Computed values

PET-MAD-S 1.6 (machine-learned potential) predicts that Hf2Ta3As4 (Cm, no. 8) has an atomic volume of 20 A^3/atom.

r²SCAN+D3(BJ) predicts that Ta3ReS6Se2 (Imm2, no. 44) has an atomic volume of 20 A^3/atom.

DFT-PBEsol gives BaYAgSe3 (Cmcm) (-2% biaxial strain in the (001) plane) an atomic volume of 25 A^3/atom. As measured, unstrained BaYAgSe3 (Cmcm) has a volume of 26.36 Å³/atom (diffraction).

DFT-r2SCAN gives MgHg4Zn2Te7 (Imm2) an atomic volume of 33 A^3/atom.

PET-OMat-S (machine-learned potential) predicts that NbV2Sn6 (C222) has an atomic volume of 20 A^3/atom.

PBEsol+SOC gives Be8HfNb3 (Fmmm, no. 69) an atomic volume of 12 A^3/atom.

DFT-r2SCAN predicts that TiAu6Sn (C2/m) has an atomic volume of 18 A^3/atom.

r²SCAN+D3(BJ) gives La6SiC2I6 (C2/m, no. 12) an atomic volume of 33 A^3/atom.

WC predicts that Te (P3121, no. 152) (remark: doubtful: it relaxed to a cell whose proportions differ from the given one's by over 8%) has an atomic volume of 32 A^3/atom. As measured, it has a volume of 33.99 Å³/atom (diffraction).

DFT-r2SCAN gives Cu2Se (Cmcm, no. 63) an atomic volume of 18 A^3/atom. Experiment gives Cu2Se (F-43m) a volume of 16.60 Å³/atom (diffraction).

PET-MAD-S 1.6 (machine-learned potential) gives YScN2 (C2/m, no. 12) an atomic volume of 13 A^3/atom.

DFT-HSE06 gives Ca5P8 (C2/m) an atomic volume of 23 A^3/atom.

DFT-r2SCAN gives AuAgO2 (R-3m) an atomic volume of 15 A^3/atom.

DFT-r2SCAN predicts that ordered Al2Se2Te0.5S0.5 (Pmm2, no. 25) (+3% (100) biaxial strain) has an atomic volume of 29 A^3/atom.

DFT-r2SCAN gives CaAgAs (P-6m2) an atomic volume of 23 A^3/atom. Measurements on CaAgAs (P-62m) find a volume of 21.32 Å³/atom (diffraction).

DFT-r2SCAN predicts that Ga5P2BiSb2 (R3m, no. 160) has an atomic volume of 26 A^3/atom.

DFT-r2SCAN predicts that Ta3Fe (Pm-3n, no. 223) has an atomic volume of 16 A^3/atom.

rVV10 predicts that C24H16S2 (P21/c, no. 14) (P = 1.5 GPa) has an atomic volume of 9 A^3/atom. Experimentally, C24H16S2 (P21/c) at ambient pressure has a volume of 10.14 Å³/atom (293 K, diffraction).

DFT-PBEsol gives Nb2BiO6 (C2/m, no. 12) an atomic volume of 14 A^3/atom.

DFT-PBEsol predicts that Ti4BC (Imma) (at 4 GPa) has an atomic volume of 13 A^3/atom.

PET-OMAD-S (machine-learned potential) gives akimotoite (MgSiO3) (-3% axial strain in the [1-100] direction) an atomic volume of 9 A^3/atom. When unstrained MgSiO3 (R-3) is measured, the volume is 8.75 Å³/atom (diffraction).

DFT-HSE06 gives RbNa2VO4 (I-42m, no. 121) an atomic volume of 16 A^3/atom.

DFT-PBEsol predicts that ordered PbGe0.75Sn0.25 (Cmm2, no. 35) has an atomic volume of 33 A^3/atom.

rVV10 predicts that C11H7AuIN (P-1, no. 2) has an atomic volume of 13 A^3/atom. Experiment gives it a volume of 13.35 Å³/atom (296 K, diffraction).

DFT (LDA) predicts that Pt3TeSe5 (R3) has an atomic volume of 20 A^3/atom.

DFT-PBEsol predicts that BeHg5S4Te2 (P3m1) has an atomic volume of 26 A^3/atom.

DFT-HSE06 predicts that Y2Cu4Pb5 (I4/mmm, no. 139) has an atomic volume of 23 A^3/atom.

MACE-MPA-0 (machine-learned potential) predicts that Al3PtAu2 (P4/mmm, no. 123) (remark: doubtful: it relaxed to a cell whose proportions differ from the given one's by over 8%) has an atomic volume of 16 A^3/atom.

MACE-MPA-0 (machine-learned potential) gives WC (P63/mmc) an atomic volume of 10 A^3/atom. As measured, WC (P-6m2) has a volume of 10.32 Å³/atom (diffraction).

SevenNet-0 (machine-learned potential) gives Ti3Cu (Pm-3m) (+0.5% biaxial strain in the (110) plane) an atomic volume of 16 A^3/atom. As measured, unstrained Ti3Cu (P4/mmm) has a volume of 15.53 Å³/atom (diffraction).

DFT-PBEsol gives LiLuNiSn (F-43m, no. 216) an atomic volume of 16 A^3/atom.

HSE06+D3 predicts that ordered BiTeI0.5Cl0.5 (P3m1, no. 156) has an atomic volume of 36 A^3/atom.